PBE gives LaScSi<sub>2</sub>O<sub>7</sub> in C2, No. 5 an incompressibility of 132 GPa. WC gives rock-salt ZrN in Fm-3m an incompressibility of 269 GPa. When it is measured, the bulk modulus is 216 GPa (single crystal, from measured single-crystal elastic constants). PET-OMAD-S (machine-learned potential) predicts that ilmenite-type LiTaO<sub>3</sub> in R-3, No. 148 has an incompressibility of 88 GPa. Measurements on LiTaO3 (trigonal, R3c) find a bulk modulus of 126.36 GPa (298 K, Hill average of measured adiabatic single-crystal elastic constants). MACE-MPA-0 (machine-learned potential) gives Ga<sub>4</sub>AlSbAs<sub>4</sub> in Cm, No. 8 an incompressibility of 60 GPa. PBEsol gives Au<sub>3</sub>Mg<sub>2</sub>Zn in P-3m1, No. 164 an incompressibility of 106 GPa. SevenNet-0 (machine-learned potential) gives Sc2GeSiO7 in Cm an incompressibility of 143 GPa. MACE-MPA-0 (machine-learned potential) predicts that rock salt ScC has an incompressibility of 141 GPa. MACE-MPA-0 (machine-learned potential) gives Si<sub>6</sub>C<sub>4</sub>SnGe in P1, No. 1 an incompressibility of 130 GPa. PET-MAD-S 1.6 (machine-learned potential) predicts that Al3SbAs2 in Cmc21 has an incompressibility of 62 GPa. PBEsol gives In2AlAs2Sb in Imm2 an incompressibility of 53 GPa. PBEsol predicts that Mo<sub>3</sub>AlC<sub>2</sub> in P6<sub>3</sub>/mmc, No. 194 has an incompressibility of 233 GPa. EAM (force field) predicts that Ti<sub>2</sub>AgCu in P4mm, No. 99 (remark: doubtful: it relaxed to a cell whose proportions differ from the given one's by over 8%) has an incompressibility of 97 GPa. PBE+D3(BJ) predicts that KCl in Pm-3m has an incompressibility of 23 GPa. Experimentally, it has a bulk modulus of 22.2 GPa (CsCl structure, high-pressure phase, equation-of-state fit extrapolated to zero pressure, high-pressure X-ray diffraction). PBEsol gives TaNbC in P3m1, No. 156 an incompressibility of 253 GPa. MACE-MPA-0+D3(BJ) (machine-learned potential) predicts that Li2TaNbO6 in R-3 has an incompressibility of 147 GPa. MACE-MPA-0 (machine-learned potential) gives MoCoAl<sub>10</sub> in R-3, No. 148 an incompressibility of 119 GPa. PBE gives ordered Mg<sub>0.75</sub>Zn<sub>0.25</sub>O in P-43m, No. 215 an incompressibility of 119 GPa. optB88-vdW predicts that NbWSSe<sub>3</sub> in P3m1, No. 156 has an incompressibility of 48 GPa. SevenNet-0 (machine-learned potential) gives Ca<sub>3</sub>SnTa<sub>4</sub>O<sub>14</sub> in R-3m, No. 166 an incompressibility of 150 GPa. r²SCAN gives Ta in Im-3m an incompressibility of 202 GPa. Experimentally, it has a bulk modulus of 192 GPa (bcc, single crystal, 300 K, adiabatic). PET-OMat-S (machine-learned potential) gives MgSc<sub>2</sub>V<sub>2</sub>Cd in Cmmm, No. 65 an incompressibility of 56 GPa. SevenNet-l3i5 (machine-learned potential) gives ZrSn<sub>2</sub>GeO<sub>8</sub> in Pm, No. 6 an incompressibility of 185 GPa. PET-OMat-S (machine-learned potential) gives InGa3Al2P6 in P3m1 an incompressibility of 74 GPa. PET-MAD-S 1.6 (machine-learned potential) predicts that PbCdSnTe<sub>3</sub> in P3m1, No. 156 has an incompressibility of 42 GPa. PBEsol gives Co<sub>2</sub>PtAl in Pmmm, No. 47 an incompressibility of 212 GPa. PET-MAD-S 1.6 (machine-learned potential) predicts that ordered In<sub>0.4</sub>Al<sub>0.6</sub>As in C2, No. 5 has an incompressibility of 63 GPa. MEAM (force field) gives Co<sub>2</sub>Cu in P-3m1, No. 164 an incompressibility of 193 GPa. LDA predicts that ordered Al<sub>0.5</sub>In<sub>0.5</sub>P in P-4m2, No. 115 has an incompressibility of 80 GPa. PET-OMAD-S (machine-learned potential) gives Nb3C2 in P4/mbm an incompressibility of 265 GPa. PBE predicts that RhPtPb4 in I422 has an incompressibility of 76 GPa. SevenNet-0+D3(BJ) (machine-learned potential) gives Na2Li4CdCl8 in I4/mmm an incompressibility of 30 GPa. PET-OMat-S (machine-learned potential) gives ordered Sn<sub>0.25</sub>Ge<sub>0.375</sub>Si<sub>0.375</sub> in Cm, No. 8 an incompressibility of 55 GPa.